Computed values

According to PBE+D3(BJ), an In dopant on a Sn site (In<sub>Sn</sub>) in Sn<sub>2</sub>TiSe<sub>6</sub> (space group P-3m1) (site fraction 1/8) has a length of lattice vector a of 3.737 Å, a c-axis length of 17.82 Å, an average distance from the dopant site to its 6 nearest neighbors of 2.726 Å and a volume change per atom of -0.705 %.
According to DFT (PBEsol), γ-CuTi(100) (t<sub>film</sub> = 4.6 Å) has a surface energy σ of 2.27 J/m^2.
At the r2SCAN+D3(BJ) level, the (0001) surface of Na (space group P63/mmc) (6.2 Å film) shows a calculated band gap of 0.00 eV. Experiment gives bulk Na (bcc, Im-3m) a band gap of 0 eV (a metal, no gap).
At the SCAN level, a (110)-cut slab of InAs (~13 Å thick) shows an EA of 4.39 eV.
According to rev-vdW-DF2, a nanosheet of GaInS<sub>2</sub> (space group P-3m1) (2-layer stack) (remark: doubtful) has an E<sub>vac</sub> − E<sub>VBM</sub> of 6.51 eV.
According to r2SCAN meta-GGA, CoFeNb<sub>8</sub>Si<sub>2</sub> (space group P422) has an average DOS within approximately ±0.4 eV of the Fermi level of 0.884 states/eV per atom and an excess enthalpy over a mechanical mixture of P4/mcc Nb<sub>4</sub>FeSi and P4/mcc Nb<sub>4</sub>CoSi of -1.707 meV/atom.
According to HSE06@PBE, a nanosheet of GaInSSe (space group P3m1) (3-layer stack) has a calculated band gap of 1.58 eV.
According to optB86b-vdW, WGeSi (space group I4mm) has a DOS at E<sub>F</sub> of 0.144 states/eV per atom.
According to DFT (PBE), NiVF(11-20) (space group R3m) (t<sub>film</sub> = 5.2 Å) has a vacuum work function of 4.23 eV.
At the DFT (PBEsol) level, PtTe (space group R-3m) shows a volume per atom of 22.5 Å³/atom. Measurements on PtTe (R-3m) find a volume of 22.65 Å³/atom (diffraction).
According to LAK, Pd<sub>3</sub>SnCd<sub>4</sub>Li<sub>8</sub> (space group Pm-3m) (remark: doubtful: it includes the strain energy of another functional's geometry) has an excess enthalpy over a mechanical mixture of Fm-3m Li<sub>2</sub>CdPd and Fm-3m Li<sub>2</sub>CdSn of 15.88 meV/atom.
At the DFT (PBEsol) level, a neutral vacant Ir site (Va<sub>Ir</sub>) in rutile IrO<sub>2</sub> ((001) biaxial strain ε = +0.75%, 24-atom cell, O-rich limit) shows an E<sub>form</sub> of 0.41 eV.
According to DFT (PBEsol), NbTaC<sub>2</sub>(11-20) (space group P-6m2) (t<sub>film</sub> = 6.1 Å) has an average DOS within approximately ±0.2 eV of the Fermi level of 0.448 states/eV per atom.
According to SevenNet-l3i5 (machine-learned potential), a N dopant on an O site (N<sub>O</sub>) (site 2 of 3) in PdLi<sub>2</sub>P<sub>2</sub>O<sub>7</sub> (space group Imma) (site fraction 1/14) (remark: doubtful: it relaxed to a cell whose proportions differ from the given one's by over 8%) has a substitution energy E<sub>sub</sub> of 3.85 eV.
According to rev-vdW-DF2, a Se dopant on a N site (Se<sub>N</sub>) (site 2 of 4) in SbBN<sub>2</sub> (space group P3m1) (25% Se doping) has a length of lattice vector a of 2.817 Å, a c-axis length of 16.28 Å and an average distance from the dopant site to its 3 nearest neighbors of 2.817 Å.
At the DFT (PBEsol) level, TiZr<sub>2</sub>C<sub>3</sub>(001) (space group Immm) (t<sub>film</sub> = 4.9 Å) shows a calculated band gap of 0.00 eV.
According to r2SCAN meta-GGA, HfSiO<sub>4</sub> (space group I-4m2) (+1% biaxial strain in the (001) plane, indexed on the ordered cell) has a calculated widest DOS gap near the Fermi level E<sub>F</sub> of 5.310 eV and a calculated energy gap between occupied and unoccupied states of 5.310 eV. When unstrained HfSiO4 (amorphous) is measured, the band gap is 6.0 eV.
According to AM05, a Sb dopant on a Sn site (Sb<sub>Sn</sub>) in SnSi<sub>5</sub> (space group I-4m2) (site fraction 1/5) (remark: doubtful: it includes the strain energy of another functional's geometry) has a substitution energy E<sub>sub</sub> of 0.45 eV.
According to DFT-LDA, a neutral N interstitial (N<sub>i</sub>) in Si (space group Ia-3) (32-atom supercell) has a calculated energy gap between occupied and unoccupied states of 0.000 eV.
According to TPSS, Cd<sub>5</sub>Se<sub>4</sub>Te(100) (space group I-4m2) (t<sub>film</sub> = 4.5 Å) has a calculated band gap of 1.81 eV. In experiments on CdSe0.8Te0.2 (alloy, P63mc), the band gap is 1.56 eV (film, optical absorption).
According to HSE06@PBE, AlGa<sub>2</sub>P<sub>2</sub>As(11-20) (space group P3m1) (t<sub>film</sub> = 3.9 Å) has an EA of 3.46 eV.
At the DFT (PBEsol) level, CdZn<sub>2</sub>Mg<sub>3</sub>S<sub>3</sub>Se<sub>3</sub> (space group P31m) shows an ε(0) of 8.5.
At the DFT (PBEsol) level, rock salt RbCl(001) (t<sub>film</sub> = 6.5 Å) shows a calculated band gap of 4.81 eV. As measured, bulk RbCl (rocksalt, Fm-3m) has a band gap of 8.2 eV (80 K, direct, Γ15(3/2)-Γ1 interband threshold, optical absorption).
According to DFT (PBE), diamond-cubic Ge(001) (H-passivated thin film, t = 14.4 Å) has an E<sub>vac</sub> − E<sub>VBM</sub> of 4.59 eV.
According to HSE06@PBE, a nanosheet of orthorhombic GeSe (1-layer slab) has an E<sub>vac</sub> − E<sub>VBM</sub> of 4.66 eV. Measurements on GeSe (orthorhombic (GeS-type, Pnma)) find an ionisation energy of 5.47 eV (photoemission).
At the DFT (PBE) level, rock salt TiN(110) (space group Fm-3m) (t<sub>film</sub> = 4.5 Å) shows a vacuum work function of 3.20 eV. Experiment gives TiN (Fm-3m) a work function of 4.7 eV.
According to DFT (PBEsol), MgBaSi (space group P4/nmm) has a volume per atom of 27.2 Å³/atom. Experiment gives MgBaSi (P4/nmm) a volume of 27.88 Å³/atom (diffraction).
At the r2SCAN+D3(BJ) level, W<sub>2</sub>Nb<sub>2</sub>SSe<sub>7</sub> (space group Pm) shows a volume per atom of 21.0 Å³/atom.
According to r2SCAN meta-GGA, a Pt dopant on a Ti site (Pt<sub>Ti</sub>) in FeTiSr<sub>2</sub>O<sub>6</sub> (space group P4/mmm) (site fraction 1/4) (remark: doubtful) has a net spin magnetisation per cell of 15.29 Bohr magnetons.
At the DFT (PBE) level, a (110)-cut slab of GaSb (approx. thickness 9 Å, As instead of the outermost Sb) shows an EA of 4.17 eV.
At the DFT (PBE) level, a Ge dopant on a Sn site (Ge<sub>Sn</sub>) (site 1 of 2) in SnCuNi<sub>2</sub> (space group Amm2) (site fraction 1/8) shows a length of lattice vector a of 4.280 Å, a lattice constant b of 5.328 Å, a c-axis length of 9.313 Å, an average distance from the dopant site to its 12 nearest neighbors of 2.610 Å and a volume change per atom of -1.395 %.
According to revPBE, a nanosheet of SnZrS<sub>4</sub> (space group P2/m) (1-layer slab) has an EA of 6.20 eV.